First-principles data

Crystal; Space group; Case; Method; Remark; Result; experiment
C10H5Cl2NO2; P-1, no. 2; at 3 GPa; LDA; doubtful; CBM effective mass 5.12 m0; -
CaSnCl6; R-3, no. 148; -; PET-OMat-S (machine-learned potential); -; formation energy from the elements -1.64 eV/atom; -
Ta12SnRh3; Fm-3; -; PET-OMat-S (machine-learned potential); -; mean atomic volume 17.6 Å^3/atom; -
Hf2Ru3N5; I4/mmm, no. 139; -; SevenNet-0 (machine-learned potential); without LO-TO splitting; highest phonon wavenumber at q = 0 (without LO–TO splitting) 675 cm^-1; -
Ta2Sn3S6Se4; P3m1, no. 156; at 1.5 GPa; r2SCAN+rVV10; -; near-Fermi-level density of states (DOS, window half-width ≈ 0.4 eV) 0.256 states/eV per atom; -
Sr2CoN2O8; C2/m, no. 12; at 8 GPa; HSE06; -; maximum local spin moment 0.897 μB; -
MnFe3P4; Pmm2; -; PBEsol; -; formation energy from the elements -0.34 eV/atom; -
CuCdAlSe3; Cm, no. 8; -; r2SCAN; -; ⟨d_NN⟩ (Se site, 4-fold coordination) 2.499 angstrom; -
Cd3HgSeS3; Imm2; -; HSE06; -; "calculated density 5.579 g/cc; mean nearest-neighbor separation 2.566 angstrom; a 8.431 angstrom; unit-cell parameter b 8.442 angstrom; c lattice constant 11.93 angstrom"; -
K5AgO2Se; P4/mmm, no. 123; -2% uniaxial strain along [001]; LDA; -; CBM effective mass 0.50 m0; -
Ir5CoNi2; I4/mmm, no. 139; -; PBEsol+DMFT; -; "largest local d moment surviving at long times in the paramagnet 0.700 μB; highest instantaneous on-site magnetic moment of the d electrons 1.581 μB; effective mass enhancement 1.332"; -
Ba2MgMoO6; Fm-3m; -; r2SCAN+rVV10; -; formation energy from the elements -2.96 eV/atom; -
Li4HF3; Pm-3m, no. 221; -0.75% uniaxial strain along [111]; HSE06+BSE; -; "lowest direct exciton binding energy 1.668 eV; photon energy of the first optically allowed exciton resonance 6.994 eV; index of refraction at 589 nm (excitons included) 1.597"; -
ordered Cd0.25Zn0.75O; R-3m, no. 166; -; HSE06; -; calculated lowest direct band-gap energy E_dir 1.945 eV; Cd0.25Zn0.75O (alloy, P63mc): band gap = 2.46 eV (film, near-band-edge luminescence)
CuGaO2 (copper gallium oxide); C2, no. 5; C2 order; r2SCAN; doubtful: it includes the strain energy of another functional's geometry; formation energy from the elements -1.29 eV/atom; -
PtCo4Ni; P3m1; -; PBEsol; -; mean atomic volume 11.4 Å^3/atom; -